First-principles data

Ruddlesden-Popper F7K3Zn2 (+0.8% (100) biaxial strain) was studied in PET-MAD-S 1.6 (machine-learned potential), where its average volume per atom equals 14.5 Å³ per atom. When unstrained F7K3Zn2 (I4/mmm) is measured, the volume is 14.60 Å³/atom (diffraction).

Within PBE0, YSbO3 (R3m) is found to have an average volume per atom of 17.7 Å³ per atom.

Ba2O6SnZr (Fm-3m) was studied in WC, where its average volume per atom equals 14.5 Å³ per atom.

LiRbSbTl (R3m) was studied in PET-OMat-S (machine-learned potential), where its average volume per atom equals 35.7 Å³ per atom.